| compound | space group | theory | lattice constant a [Å] | lattice constant c [Å] | experiment |
|---|---|---|---|---|---|
| CsZn4As3 | P4/mmm, #123 | r²SCAN | 4.172 | 10.70 | a = 4.179, c = 10.571 Å (200 K, diffraction) |